Calculated properties

Formula  Symmetry  Case  Theory  Remark  Result  observed
cubic K3Sb  Fm-3m  -  DFT-PBEsol  -  isotropic Poisson ratio (VRH) 0.281  -
3C-SiC  F-43m  at 8 GPa  DFT-PBE  -  isotropic Poisson ratio (VRH) 0.185; longitudinal wave speed cL in a polycrystal 12.36 km s⁻¹; speed of sound (shear waves, polycrystal) 7.684 km s⁻¹; θD from the mean sound velocity 1165 K  SiC (3C, F-43m) at ambient pressure: Debye temperature = 1200 K; SiC (cubic, F-43m) at ambient pressure: longitudinal speed of sound = 11.2 km/s; SiC (phase not stated) at ambient pressure: transverse speed of sound = 7485 m/s (ceramic); SiC (β, cubic, F-43m) at ambient pressure: Poisson's ratio = 0.16 (polycrystal, chemical vapor deposited)
rock-salt KCl  Fm-3m  -  DFT-PBEsol  -  isotropic Poisson ratio (VRH) 0.272; longitudinal wave speed cL in a polycrystal 3.970 km s⁻¹; speed of sound (shear waves, polycrystal) 2.220 km s⁻¹; θD from the mean sound velocity 235.6 K  Poisson's ratio = 0.279 (295 K, Voigt-Reuss-Hill average of measured elastic constants), longitudinal speed of sound = 3.928 km/s (rock salt, single crystal, 297 K, Hill average of single-crystal elastic constants, resonance), transverse speed of sound = 2.18 km/s (sylvite, isotropic polycrystal average), Debye temperature = 227 K (from elastic constants)
InAl3P4  P-43m  -  DFT-PBEsol  -  isotropic Poisson ratio (VRH) 0.282; empirically estimated Vickers hardness 6.270 GPa; longitudinal wave speed cL in a polycrystal 6.672 km s⁻¹; speed of sound (shear waves, polycrystal) 3.674 km s⁻¹; θD from the mean sound velocity 437.9 K  -
B1 scandium arsenide  -  -  DFT-PBEsol  -  isotropic Poisson ratio (VRH) 0.246; longitudinal wave speed cL in a polycrystal 5.808 km s⁻¹; speed of sound (shear waves, polycrystal) 3.371 km s⁻¹; θD from the mean sound velocity 411.5 K  -
zinc-blende GaAs  F-43m  -  DFT-PBEsol  -  isotropic Poisson ratio (VRH) 0.243; longitudinal wave speed cL in a polycrystal 4.885 km s⁻¹; speed of sound (shear waves, polycrystal) 2.847 km s⁻¹; θD from the mean sound velocity 332.1 K  Poisson's ratio = 0.23, longitudinal speed of sound = 5150 m/s, transverse speed of sound = 3.35 km/s (300 K), Debye temperature = 363 K (single crystal, 300 K, calorimetric)
alpha-cristobalite germanium dioxide  -  -  DFT-PBEsol  doubtful  isotropic Poisson ratio (VRH) 0.071  GeO2 (amorphous): Poisson's ratio = 0.192
YNiSb  F-43m  -  DFT-PBEsol  -  isotropic Poisson ratio (VRH) 0.245; longitudinal wave speed cL in a polycrystal 5.031 km s⁻¹; speed of sound (shear waves, polycrystal) 2.922 km s⁻¹; θD from the mean sound velocity 352.3 K  -
NaCl-type lithium bromide  -  at 5 GPa  DFT-PBE  -  isotropic Poisson ratio (VRH) 0.259; longitudinal wave speed cL in a polycrystal 4.528 km s⁻¹; speed of sound (shear waves, polycrystal) 2.583 km s⁻¹; θD from the mean sound velocity 325.2 K  LiBr (NaCl type, Fm-3m) at ambient pressure: Debye temperature = 267 K (298 K, diffraction, X-ray Debye-Waller factors); LiBr (rock salt, Fm-3m) at ambient pressure: Poisson's ratio = 0.253 (295 K, Hill average of single-crystal elastic constants, ultrasonic pulse), longitudinal speed of sound = 3.624 km/s (295 K, Hill average of single-crystal elastic constants, ultrasonic pulse), transverse speed of sound = 2.059 km/s (300 K, Hill average of single-crystal elastic constants, ultrasonic pulse)
cubic Laves phase HfW2  -  -  DFT-PBEsol  -  isotropic Poisson ratio (VRH) 0.318; longitudinal wave speed cL in a polycrystal 4.670 km s⁻¹; speed of sound (shear waves, polycrystal) 2.415 km s⁻¹; θD from the mean sound velocity 307.9 K  -
cadmium chloride  Pnnm  on the lattice of CaCl2  DFT-PBEsol  -  isotropic Poisson ratio (VRH) 0.305; speed of sound (shear waves, polycrystal) 1.421 km s⁻¹; θD from the mean sound velocity 156.5 K  -
CsAu  Pm-3m  -  DFT-PBEsol  -  isotropic Poisson ratio (VRH) 0.271; longitudinal wave speed cL in a polycrystal 1.849 km s⁻¹; speed of sound (shear waves, polycrystal) 1.037 km s⁻¹; θD from the mean sound velocity 104.3 K  Debye temperature = 72 K (CsCl type, from Moessbauer data, at 1 bar, Au-197 Moessbauer)
rock-salt TiN  Fm-3m  -  DFT-PBEsol  -  isotropic Poisson ratio (VRH) 0.229; longitudinal wave speed cL in a polycrystal 10.12 km s⁻¹; speed of sound (shear waves, polycrystal) 5.996 km s⁻¹; θD from the mean sound velocity 940.2 K  Poisson's ratio = 0.22, longitudinal speed of sound = 9.4 km/s (Brillouin scattering), transverse speed of sound = 5.72 km/s (Brillouin scattering), Debye temperature = 636 K (rock-salt (B1))
zinc-blende ZnS  F-43m  -  DFT-PBE  -  isotropic Poisson ratio (VRH) 0.293; longitudinal wave speed cL in a polycrystal 5.295 km s⁻¹; speed of sound (shear waves, polycrystal) 2.866 km s⁻¹; θD from the mean sound velocity 349.7 K  Poisson's ratio = 0.32 (polycrystal, 293 K, multispectral grade), longitudinal speed of sound = 5.31 km/s (sphalerite, mean value for mineral), transverse speed of sound = 2.56 km/s (sphalerite, mean value for mineral), Debye temperature = 315 K (zincblende)
WRe  Pm-3m  -  DFT-PBEsol  -  isotropic Poisson ratio (VRH) 0.320; longitudinal wave speed cL in a polycrystal 5.223 km s⁻¹; speed of sound (shear waves, polycrystal) 2.688 km s⁻¹; θD from the mean sound velocity 362.1 K  W0.50Re0.50 (alloy, D8b (sigma), P42/mnm): Debye temperature = 327 K (calorimetric, low-temperature limit)
antifluorite potassium oxide  -  -  DFT-PBE  -  isotropic Poisson ratio (VRH) 0.303; longitudinal wave speed cL in a polycrystal 4.400 km s⁻¹; speed of sound (shear waves, polycrystal) 2.338 km s⁻¹; θD from the mean sound velocity 275.9 K  -
aluminum nitride  F-43m  -  DFT-PBEsol  -  isotropic Poisson ratio (VRH) 0.251; empirically estimated Vickers hardness 18.14 GPa; longitudinal wave speed cL in a polycrystal 10.54 km s⁻¹; speed of sound (shear waves, polycrystal) 6.082 km s⁻¹; θD from the mean sound velocity 918.8 K  AlN (P63mc): Poisson's ratio = 0.26, longitudinal speed of sound = 10.45 km/s (ceramic, sintered, 4-6 um grains, 1-2% voids), transverse speed of sound = 6280 m/s (ceramic); AlN (wurtzite, P63mc): Vickers hardness = 1230 kgf/mm², Debye temperature = 1150 K
antifluorite K2Se  Fm-3m  -  DFT (LDA)  -  isotropic Poisson ratio (VRH) 0.307; longitudinal wave speed cL in a polycrystal 3.637 km s⁻¹; speed of sound (shear waves, polycrystal) 1.918 km s⁻¹; θD from the mean sound velocity 196.6 K  -
indium antimonide-I  -  -  PET-OMAD-S (machine-learned potential)  -  isotropic Poisson ratio (VRH) 0.292; longitudinal wave speed cL in a polycrystal 3.751 km s⁻¹; speed of sound (shear waves, polycrystal) 2.032 km s⁻¹; θD from the mean sound velocity 207.2 K  Poisson's ratio = 0.298 (isotropic average of measured elastic constants), longitudinal speed of sound = 3.7 km/s, transverse speed of sound = 1.91 km/s (293 K), Debye temperature = 200 K (zincblende, 0 K)
α-titanium  P6_3/mmc  -  DFT-PBEsol  doubtful  isotropic Poisson ratio (VRH) 0.332; longitudinal wave speed cL in a polycrystal 6.122 km s⁻¹; speed of sound (shear waves, polycrystal) 3.071 km s⁻¹; θD from the mean sound velocity 401.3 K  Poisson's ratio = 0.34 (hcp), longitudinal speed of sound = 5.99 km/s (298 K), transverse speed of sound = 3125 m/s (298 K), Debye temperature = 420 K (α, calorimetric)
zinc blende SiGe  -  -  DFT-PBEsol  -  isotropic Poisson ratio (VRH) 0.213; longitudinal wave speed cL in a polycrystal 6.339 km s⁻¹; speed of sound (shear waves, polycrystal) 3.829 km s⁻¹; θD from the mean sound velocity 454.9 K  -
NaCl-type potassium hydride  -  -  DFT-PBE  -  isotropic Poisson ratio (VRH) 0.199; longitudinal wave speed cL in a polycrystal 4.450 km s⁻¹; speed of sound (shear waves, polycrystal) 2.729 km s⁻¹; θD from the mean sound velocity 316.6 K  -
rock-salt PbTe  Fm-3m  -  DFT-PBEsol  -  isotropic Poisson ratio (VRH) 0.247; longitudinal wave speed cL in a polycrystal 3.127 km s⁻¹; speed of sound (shear waves, polycrystal) 1.812 km s⁻¹; θD from the mean sound velocity 185.8 K  Poisson's ratio = 0.26, longitudinal speed of sound = 2807 m/s, transverse speed of sound = 1610 m/s (300 K, ultrasonic pulse-echo), Debye temperature = 176.9 K (from elastic constants, ultrasonic pulse echo)
WMoN2  Pmm2  -  DFT-PBEsol  -  isotropic Poisson ratio (VRH) 0.312; longitudinal wave speed cL in a polycrystal 6.902 km s⁻¹; speed of sound (shear waves, polycrystal) 3.610 km s⁻¹; θD from the mean sound velocity 558.2 K  -